Simulation summary

Within PBE, the point defect $\mathrm{O_{i}}^{0}$ in AuAg (R$\bar{3}$m, #166) (32-atom cell, Ag-rich growth conditions) (remark: doubtful) is found to have a formation energy of 1.10 eV. 2H-copper aluminum oxide (P6$_3$/mmc, #194) was studied in RPBE (remark: doubtful: it includes the strain energy of another functional's geometry), where its formation energy from the elements equals -1.91 eV atom⁻¹. CoCdAs (P4/nmm, #129) was studied in MACE-MPA-0 (machine-learned potential), where its Voigt–Reuss–Hill shear modulus equals 10.11 GPa, its modulus of elasticity (Hill average) equals 29.27 GPa, its elastic stiffness constant C$_{11}$ equals 144.3 GPa, its elastic stiffness constant C$_{12}$ equals 69.71 GPa, its elastic stiffness constant C$_{13}$ equals 69.89 GPa and its elastic stiffness constant C$_{33}$ equals 136.9 GPa. Within LDA, Bi$_3$AsSe$_6$ (Cm, #8) (remark: doubtful: the gap is so narrow that the bands may be inverted) is found to have an effective mass of electrons of 0.28 m0. theta-alumina was studied in CHGNet 0.3.0 (machine-learned potential), where its average volume per atom equals 9.7 Å3/atom. Experimentally, it has a volume of 9.37 Å³/atom (diffraction). Within HSE06@PBE, the (11-20) surface of h-MgO (P63/mmc) (3.5 Å film) is found to have a valence band maximum below the vacuum level of 6.81 eV. When MgO (Fm-3m) is measured, the ionisation energy is 9.1 eV (UPS). Within PBE, the (110) surface of ScInN2 (P4/mmm) (11.4 Å film) is found to have an electron affinity (EA) of 3.66 eV. A neutral Ge vacancy (site 7 of 11) in Ge11Si (P1) (24-atom cell, Si-rich) was studied in optB88-vdW (remark: doubtful), where its formation energy equals 1.96 eV. Within PBE, the point defect $\mathrm{B_{i}}^{0}$ in ZrNbN$_2$ (P$\bar{6}$m2, #187) (36 atoms per supercell, pure elements as reference) is found to have a formation energy of 3.51 eV. The point defect $\mathrm{N_{C}}$ (site 2 of 2) in Hf$_2$ZrC$_3$ (Immm, #71) (on 1 of 15 sublattice sites) was studied in PBE, where its a-axis lattice constant equals 3.297 Å, its b lattice parameter equals 4.660 Å, its unit cell dimension c equals 9.889 Å, its average distance from the dopant site to its 6 nearest neighbors equals 2.336 Å and its change in average atomic volume equals -0.427 %. Within HSE06, MgCdSSe (P3m1, #156) is found to have a calculated width of the largest electronic gap close to E$_F$ of 2.478 eV and a calculated E$_{LUMO}$ − E$_{HOMO}$ of 2.478 eV. the (11$\bar{2}$0) SnGeSeTe surface (R3m, #160) (6.3 Å thin film) was studied in HSE06, where its valence band maximum below the vacuum level equals 5.00 eV.